First-principles data

When a (010)-oriented InScYN3 surface in Imm2 (7.1 Å thick film) is calculated with GGA-PBE, the ionization potential (IP) is 3.88 eV.
We ran DFT-LDA on the (100) surface of Sn2CGe in Pmn21 (3.9 Å film) and found that its ionization potential (IP) is 4.84 eV.
We ran r2SCAN meta-GGA on the (110) surface of PbSnTe2 in P4/mmm (9.5 Å film) and found that its ionization potential (IP) is 4.21 eV.
We ran GGA-PBEsol on a freestanding sheet of MoWTe3Se (remark: doubtful) and found that its ionization potential (IP) is 5.05 eV.
We ran GGA-PBE on a (100)-oriented HgCd3MgTe5 surface in Imm2 (4.7 Å thick film) and found that its ionization potential (IP) is 5.37 eV.
We ran DFT-LDA on a freestanding sheet of 1T-SnS2 (layer count 1) and found that its ionization potential (IP) is 6.81 eV. In experiments on SnS2 (P-3m1), the ionisation energy is 6.54 eV.
We ran GGA-PBEsol on a (010)-oriented AlScN2 surface in Pna2_1 (10.3 Å thick film) and found that its ionization potential (IP) is 4.44 eV.
We ran GGA-PBE on the (11-20) surface of TaSi2C2Sn in P3m1 (6.2 Å film) and found that its ionization potential (IP) is 4.62 eV.
When a (010)-oriented Ta2O5 surface in Pmmn (6.6 Å thick film) is calculated with GGA-PBE, the ionization potential (IP) is 5.60 eV.
When a freestanding sheet of InS in R3m (2L) is calculated with HSE06@PBE, the ionization potential (IP) is 6.56 eV.
We ran GGA-PBEsol on the (110) surface of rock-salt NaCl in Fm-3m (15.8 Å film) and found that its ionization potential (IP) is 6.25 eV. As measured, NaCl (Fm-3m) has an ionisation energy of 8.54 eV (photoelectric threshold).
When a (11-20)-oriented In5PAs2Sb2 surface in R3m (8.9 Å thick film) is calculated with GGA-PBE, the ionization potential (IP) is 4.81 eV.
We ran GGA-PBEsol on a (100)-oriented AlScPAs surface in Pmn2_1 (6.1 Å thick film) and found that its ionization potential (IP) is 4.76 eV.
We ran GGA-PBEsol on neutral Vac_Mg in a sheet of CdMgCl4 (supercell size: 24 atoms) and found that its ionization potential (IP) is 7.94 eV.
We ran HSE06@PBE on the (010) surface of InGaAlN3 in Cm (14.7 Å film) and found that its ionization potential (IP) is 6.06 eV.
When a freestanding sheet of PbBrI in R3m (3L) is calculated with vdW-DF-cx (remark: doubtful), the ionization potential (IP) is 6.88 eV.
When a (100)-oriented Sc4O3Se2S surface in C2 (17.5 Å thick film) is calculated with r2SCAN+D3(BJ) (remark: doubtful: the cells may differ in a second way, such as a distortion that only some of them made, so their differences needn't come from the stated change), the ionization potential (IP) is 4.56 eV.
When a (010)-oriented NaHS surface in P2_1/m (9.0 Å thick film) is calculated with r2SCAN+D4, the ionization potential (IP) is 5.67 eV.
We ran vdW-DF-C09 on a freestanding sheet of ZrHf2S3Se3 in Cm (3L) (remark: doubtful) and found that its ionization potential (IP) is 5.69 eV.
When a (11-20)-oriented KCsBr2 surface in R-3m (9.9 Å thick film) is calculated with GGA-PBE, the ionization potential (IP) is 5.45 eV.
We ran HSE06@PBE on a (100)-oriented GeSe2 surface in Fdd2 (9.8 Å thick film) and found that its ionization potential (IP) is 5.99 eV.
When a (010)-oriented Al4GaP4As surface in Cm (3.9 Å thick film) is calculated with DFT-LDA, the ionization potential (IP) is 6.04 eV.
When the (001) surface of orthorhombic CaTiO3 in Pnma (8.0 Å film) is calculated with GGA-PBE, the ionization potential (IP) is 6.13 eV.
When a freestanding sheet of GaInSe2 in R3m (2L) is calculated with revPBE+D3(BJ) (remark: doubtful), the ionization potential (IP) is 5.25 eV.
We ran GGA-PBE on a (11-20)-oriented MoNaO2 surface in R-3m (5.7 Å thick film) and found that its ionization potential (IP) is 1.95 eV.
We ran HSE06@PBE on a (001)-oriented MgSiO3 surface in C2/m (11.1 Å thick film) and found that its ionization potential (IP) is 7.44 eV.
We ran GGA-PBEsol on the (001) surface of β-PtI2 in P21/c (13.4 Å film) and found that its ionization potential (IP) is 5.78 eV.
We ran GGA-PBE on a (11-20)-oriented LaCsNF surface in R3m (5.8 Å thick film) and found that its ionization potential (IP) is 1.90 eV.
When the (11-20) surface of Ga2AlN3 in P3m1 (6.3 Å film) is calculated with GGA-PBEsol, the ionization potential (IP) is 5.83 eV.
We ran GGA-PBEsol on a (100)-oriented slab of SiO2 (roughly 8 Å in thickness, outermost O sites occupied by Se) and found that its ionization potential (IP) is 5.79 eV.
When a (111)-oriented Cu2O surface in Pn-3m (7.3 Å thick film) is calculated with PBE+U, the ionization potential (IP) is 5.00 eV. In experiments on the (111) surface of Cu2O (Pn-3m), the ionisation energy is 5.78 eV ((111) face, 90 K, 6 eV laser photoemission).
We ran PBE+D3 on a (11-20)-oriented AlInCdO4 surface in R3m (5.0 Å thick film) and found that its ionization potential (IP) is 5.51 eV.